Co5Ni3Mn2 (Amm2) by r2SCAN => magnetization M 1.68 μ_B/atom
Co2AlTi (P4/mmm) by r2SCAN => mean atomic volume 12.3 Å³/atom
InAu3Ni (I4mm), -1% biaxial strain in the (100) plane by r2SCAN => D(E) averaged from about 0.2 eV below to about 0.2 eV above EF 0.501 states/eV per atom, strain energy -0.127 meV per atom, mean in-plane normal stress in the tension-positive convention 0.091 GPa
KLa2NbO6 (C2/m) by r2SCAN50 => calculated energy gap 8.32 eV
ordered Mg0.25Zn0.75Pd (P4/mmm) by r2SCAN => formation energy from the elements -0.64 eV/atom
PbO2 (Pnma), -1.5% biaxial strain in the (010) plane by MACE-MPA-0 (machine-learned potential) => mean atomic volume 13.7 Å³/atom; vs measured: unstrained PbO2 (P42/mnm): volume 13.87 Å³/atom (diffraction)
C18H12N2O2 (C2) by r2SCAN+D3(BJ) => shortest bond length from C to its first coordination sphere 1.079 Å, distance from carbon to the furthest atom in its first coordination sphere 1.458 Å
RuTlCsBr6 (P42/mmc) by HSE06 => largest on-site spin moment 1.665 μ_B
CuCo2Ti3 (P4/mmm), +2.25% shear strain between [001] and [100] by PBEsol => D(E) averaged from about 0.2 eV below to about 0.2 eV above EF 1.176 states/eV per atom, strain energy 1.240 meV per atom, τ 1.336 GPa
Al4Ag5 (Immm) by WC => D(E) averaged from about 0.2 eV below to about 0.2 eV above EF 0.366 states/eV per atom
Ni2PdAuSn2 (P4/nmm) by PBEsol => mean atomic volume 16.3 Å³/atom
CoFeVTi (F-43m) by TPSS => D(E) averaged from about 0.2 eV below to about 0.2 eV above EF 0.875 states/eV per atom, ⟨vF⟩ 2.309 10⁵ m/s, spin polarization ratio near the Fermi energy 64.08 %, largest on-site spin moment 1.158 μ_B
CO2 (P42/mnm), at 2 GPa by LDA (remark: doubtful: the pseudopotential, basis or grid may have caused an error) => calculated smallest direct gap 7.320 eV
Al3Ru2Mn (P4/mmm) by PBEsol (remark: without LO-TO splitting) => highest Γ-point phonon frequency 355 1/cm
C2H6Se6 (P21/c), -1.5% uniaxial strain along [010] by rVV10 => effective mass of electrons 1.24 m_e
SnS (Pmn21) by rev-vdW-DF2 => energy per atom referenced to the P4/nmm structure -104.6 meV per atom
Co2TiSi2 (I4/mmm), on the lattice of Co2HfSi2 by r2SCAN => D(E) averaged from about 0.2 eV below to about 0.2 eV above EF 0.525 states/eV per atom
Cu2BaO2 (I41/amd) by PBEsol => lattice parameter a 5.671 Å, unit-cell edge length c 9.973 Å, crystallographic density Dx 6.138 g/cm3, mean NN distance 1.978 Å; vs measured: a = 5.722, c = 10.064 Å (diffraction)
NiSr3As2O9 (P-3m1) by r2SCAN => crystallographic density Dx 5.987 g/cm3, mean NN distance 2.016 Å, lattice parameter a 5.431 Å, unit-cell edge length c 6.682 Å, average distance from the As site to its 6 nearest neighbors 1.869 Å
GaSiP (R3m) by r2SCAN => elastic tensor component C13 35.18 GPa, elastic tensor component C33 205.8 GPa, elastic tensor component C44 51.42 GPa, VRH Poisson's ratio 0.222, empirically estimated Vickers hardness 9.205 GPa, polycrystalline longitudinal elastic wave velocity vl 6.954 km/s
Sc6AsN5 (P31m), +1% biaxial strain in the (0001) plane by PET-MAD-S 1.6 (machine-learned potential) => mean atomic volume 15.8 Å³/atom
WC-type MoC by r2SCAN => mean atomic volume 10.4 Å³/atom
TaS2 (R-3m) by rVV10 => mean atomic volume 20.1 Å³/atom; vs measured: TaS2 (Fmm2): volume 35.06 Å³/atom (diffraction)
LaSeCl (Pnma) by SCAN (remark: doubtful: it includes the strain energy of another functional's geometry) => formation energy from the elements -2.54 eV/atom
Zn2GeSn3O6 (Cm) by HSE06 => crystallographic density Dx 5.479 g/cm3, mean NN distance 2.079 Å, lattice parameter a 15.20 Å, b lattice parameter 5.323 Å, unit-cell edge length c 5.118 Å, angle between the a and c axes of the conventional cell 106.3 °
AlBa4 (I4/m), on the lattice of Ba4Ga by r2SCAN+SOC => D(E) averaged from about 0.2 eV below to about 0.2 eV above EF 0.856 states/eV per atom
PtPdMo (Cmmm) by HISS => B0 260 GPa
IrAsF6 (R-3) by LC-ωPBE => calculated energy gap 9.14 eV
Ga2Mo2C (P63/mmc) by HSE06 => calculated energy gap 0.00 eV; vs measured: band gap 0 eV (metallic, no gap)
D022 Al3V (I4/mmm) by r2SCAN => mean atomic volume 14.4 Å³/atom
CuCs2F4 (I4/mmm) by PBEsol+DMFT => largest long-lived d-shell local moment in the paramagnetic state 0.957 μ_B, largest instantaneous d-shell magnetic moment 0.980 μ_B
C5H4N2S2 (P21/m) by MACE-MPA-0+D3(BJ) (machine-learned potential) => formation energy from the elements -0.04 eV/atom